Formula & Symmetry & Case & Functional & Result & expt. \\
\hline
wurtzite GaN & P63mc & on the lattice of AlN & LDA & elastic constant C33 500.9 GPa; elastic constant C44 93.37 GPa; Poisson's ratio (Hill average) 0.339; longitudinal speed of sound in a polycrystal 8.064 km/s; transverse speed of sound in a polycrystal 3.981 km/s; elastic Debye temperature 614.5 K & unstrained GaN (P63mc): Poisson's ratio = 0.255 (isotropic average of measured elastic constants), longitudinal speed of sound = 7.799 km/s (single crystal, average of measured single-crystal elastic constants), transverse speed of sound = 4.44 km/s (from the single-crystal elastic constants); unstrained GaN (wurtzite, P63mc): C33 = 398 GPa, C44 = 105 GPa, Debye temperature = 600 K \\
Mg2CdZnO4 & R-3m & - & RPBE & elastic constant C33 247.1 GPa; elastic constant C44 51.51 GPa; Poisson's ratio (Hill average) 0.287; longitudinal speed of sound in a polycrystal 6.192 km/s; transverse speed of sound in a polycrystal 3.382 km/s; elastic Debye temperature 502.6 K & - \\
SrSnHf$_2$O$_6$ & P4/mmm & - & PBE & elastic constant C33 331.8 GPa; elastic constant C44 71.00 GPa; Poisson's ratio (Hill average) 0.270; longitudinal speed of sound in a polycrystal 6.069 km/s; transverse speed of sound in a polycrystal 3.405 km/s; elastic Debye temperature 466.2 K & - \\
NbW2CN2 & P-6m2 & - & PBEsol & elastic constant C33 859.9 GPa; elastic constant C44 229.8 GPa; Poisson's ratio (Hill average) 0.233; longitudinal speed of sound in a polycrystal 7.337 km/s; transverse speed of sound in a polycrystal 4.330 km/s; elastic Debye temperature 656.1 K & - \\
V$_2$MnCoBi$_2$ & R3m & - & PBE & elastic constant C33 178.8 GPa; elastic constant C44 49.87 GPa & - \\
InTe & P-6m2 & - & PBE+D3(BJ) & elastic constant C33 32.53 GPa; elastic constant C44 11.09 GPa; Poisson's ratio (Hill average) 0.260 & - \\
Na$_2$Se & P6$_3$/mmc & - & PBE & elastic constant C33 26.58 GPa; elastic constant C44 14.59 GPa & - \\
ordered Ge$_{0.25}$Si$_{0.75}$C & P3m1 & - & GFN1-xTB (tight binding) & elastic constant C33 425.9 GPa; elastic constant C44 107.8 GPa & - \\
ordered Mg$_{0.8}$Zn$_{0.2}$Se & I4/m & - & PBE & elastic constant C33 114.1 GPa; elastic constant C44 42.24 GPa; Poisson's ratio (Hill average) 0.235; longitudinal speed of sound in a polycrystal 5.088 km/s; transverse speed of sound in a polycrystal 2.992 km/s; elastic Debye temperature 360.3 K & - \\
HgClI & P-4m2 & - & PBE+D3(BJ) & elastic constant C33 14.20 GPa; elastic constant C44 0.64 GPa & - \\
CdHfO$_3$ & R3c & - & r²SCAN & elastic constant C33 229.8 GPa; elastic constant C44 84.49 GPa; Poisson's ratio (Hill average) 0.313; longitudinal speed of sound in a polycrystal 5.776 km/s; transverse speed of sound in a polycrystal 3.015 km/s; elastic Debye temperature 429.8 K & - \\
trigonal In$_2$S$_3$ & P$\bar{3}$m1 & - & PBE+D3(BJ) & elastic constant C33 40.79 GPa; elastic constant C44 10.40 GPa; Poisson's ratio (Hill average) 0.282 & - \\
IrO$_2$ & P4$_2$/mnm & - & PBEsol & elastic constant C33 667.0 GPa; elastic constant C44 112.2 GPa; Poisson's ratio (Hill average) 0.344 & - \\
cristobalite-type BPO4 & I-4 & - & r²SCAN & elastic constant C33 177.7 GPa; elastic constant C44 70.42 GPa; Poisson's ratio (Hill average) 0.118; longitudinal speed of sound in a polycrystal 7.384 km/s; transverse speed of sound in a polycrystal 4.859 km/s; elastic Debye temperature 723.2 K & - \\
AlTaO$_4$ & I$\bar{4}$m2 & - & PBE & elastic constant C33 217.0 GPa; elastic constant C44 59.10 GPa & - \\
MnSi2 & I4/mcm & - & PBE & elastic constant C33 363.1 GPa; elastic constant C44 95.12 GPa; Poisson's ratio (Hill average) 0.240; longitudinal speed of sound in a polycrystal 8.275 km/s; transverse speed of sound in a polycrystal 4.840 km/s; elastic Debye temperature 687.7 K & - \\